1. InGa2P2As (I-4m2): DFT (LDA) volume 22 Å³/atom
2. indium gallium zinc oxide (InGaZnO4) (R3m), -2% biaxial strain in the (0001) plane: vdW-DF-C09 volume 12 Å³/atom
3. CuAu-ordered GaAlN2 (P-4m2): DFT-r2SCAN volume 11 Å³/atom
4. RbInO2 (R-3m), +1.5% uniaxial strain along [0001]: SevenNet-0 (machine-learned potential) volume 16 Å³/atom
5. Sr3GeO (Imma): MACE-MPA-0 (machine-learned potential) volume 26 Å³/atom; vs lab value: Sr3GeO (Pnma): volume = 25.73 Å³/atom (diffraction)
6. potassium sodium thallium iodide (K2NaTlI4) (P2/m): DFT-r2SCAN volume 42 Å³/atom
7. Al5P3Sb2 (R3m): mBEEF volume 24 Å³/atom
8. Ti-Hf compound TiHf (P4/mmm): MACE-MPA-0 (machine-learned potential) volume 20 Å³/atom
9. CdZn4Se2Te3 (R3m), +1% uniaxial strain along [1-100]: DFT-HSE06 volume 28 Å³/atom
10. HfSn2S3Se3 (R3): HSE06+D3(BJ) volume 23 Å³/atom
11. Ga3B4P7 (I-4m2): DFT-PBEsol volume 15 Å³/atom
12. Ni-Cu-Ag compound NiCu2Ag2 (Cm): WC volume 13 Å³/atom